First-principles data

Within r²SCAN, the (0001) surface of Co₃Ni in #194 (slab: large) is found to have a DFT-r2SCAN adsorption energy of atomic carbon of 2.40 eV, a DFT-r2SCAN adsorption energy of atomic oxygen of -0.30 eV and an E_ads(C) − E_ads(O) (r2SCAN) of 2.70 eV.
Ni(BF₄)F in #85 was studied in r²SCAN+U, where its calculated E_g (direct) equals 4.72 eV.
The (3 1 0) surface of VRu₆Ir₂ in #63 was studied in r²SCAN, where its E_vac − E_F equals 4.80 eV.
The (0 0 1) surface of Ti₅CN₄ in #87 was studied in r²SCAN, where its surface energy per unit area equals 1.58 J/m2.
Li₃CuMgBeAl₄Se₂S₈ in #1 was studied in r²SCAN, where its Young modulus equals 70 GPa.
Within r²SCAN, SrHf20Se12 in P2/m is found to have a magnetization M of 0.00 μB/atom.
Within r²SCAN+rVV10, RbSiF₅ in #160 is found to have a calculated band gap of 6.49 eV.
Within r²SCANh, Y₇MnSc₄N₁₂ in #8 is found to have a calculated band gap of 1.23 eV.
Within r²SCAN, MoO₃ in #122 is found to have an electronic contribution to the dielectric constant from r2SCAN of 4.75. As measured, MoO3 (Pnma) has an electronic permittivity of 5.7.
Co₂Ni₇Si₃ in #123 was studied in r²SCAN, where its formation energy from the elements equals -0.38 eV/atom.
Within r²SCAN+rVV10, Li₂CdTe₂ in #160 is found to have a formation energy from the elements of -0.90 eV/atom.
Ga₂AlS₄ in #194 was studied in r²SCAN+rVV10, where its magnetization M equals 0.00 μB/atom.
Cs₂InBTe₅ in #9 was studied in r²SCAN+rVV10, where its formation energy from the elements equals -0.58 eV/atom.
A Hᵢ center in Ba₂CaSnTe₄ in #8 was studied in r²SCAN, against HSE06's band edges, where its defect formation energy of interstitial hydrogen in the +1 charge state for E_F at the top of the valence band equals 1.03 eV.
BaIr₂Sb₂ in #15 was studied in r²SCAN+rVV10, where its formation energy from the elements equals -0.57 eV/atom.
Sr₃(BO₃)As in #194 was studied in derived from a search for surface states (r²SCAN) (remark: may differ on a face or cut of like energy), where its semi-local surface gap normalised to the bulk value, E_g,surf/E_g,bulk equals 34 %.
Within PBEsol, the (0 0 1) surface of CrB-type TaB is found to have an E_vac − E_F of 3.71 eV. When TaB (Cmcm) is measured, the work function is 2.9 eV.
Within r²SCAN+rVV10, the (010) surface of Sc4Si3Te in Cmcm is found to have a surface energy per unit area of 0.25 J/m2.
SnGe2O4 in P42/mbc was studied in r²SCAN, where its hydrogenic donor ionization energy E_D equals 44.0 meV, its orbit radius of a donor electron in the hydrogenic model equals 12.7 Å and its effective static dielectric constant seen by a point charge equals 12.9.
BaMg₃GeN₄ in #2 was studied in an estimate of Ce³⁺'s light (r²SCAN+U ΔSCF and a learned potential's force constants, scaled to measurement), where its estimated photon energy of 5d → 4f emission from trivalent cerium equals 2.24 eV.
Within HSE06, Li₂SiO₃ in #36 is found to have a magnetization M of 0.00 μB/atom.
Within a fit to the RPA's screening (on r²SCAN's bands), ordered AlSb₀.₇₅As₀.₂₅ in #215 is found to have a range-separation parameter of 1.14 Å⁻¹.
Ba₃Ta₄O₁₂ in #123 was studied in r²SCAN, where its formation energy from the elements equals -3.20 eV/atom.
Within r²SCAN, In₂Mo₄N₃ in #187 is found to have a formation energy from the elements of -0.21 eV/atom.
Within r²SCAN, Ni₇PtSi₈ in #2 is found to have a cell volume per atom of 12.3 A^3/atom.
Al2SbAs in Pmc21 was studied in r²SCAN+rVV10, where its D_calc equals 4.03 g/cc, its signed distance to the hull of all other phases (positive above) equals 32 meV/atom and its cohesive energy equals 3.73 eV/atom.
Within HSE06, ZnGaAl₂SiN₅ in #4 is found to have a formation energy from the elements of -1.06 eV/atom.
SrPtO₃ in #62 was studied in r²SCAN+rVV10, where its magnetization M equals 0.00 μB/atom.
Within r²SCAN+rVV10, the (101̄2) surface of NaIrSeS in #156 is found to have a surface energy per unit area of 0.87 J/m2.
Within LDA, TiMoAl₂Si₂ in #22 (compare: mixture) is found to have a calculated Kohn–Sham gap in the local-density approximation (LDA) of 0.00 eV.
Tl₂CdO₂ in #164 was studied in r²SCAN, where its formation energy from the elements equals -0.89 eV/atom.
The (011̄5) surface of Th₄Si₃Bi in #166 was studied in r²SCAN+rVV10, where its E_vac − E_F equals 3.86 eV.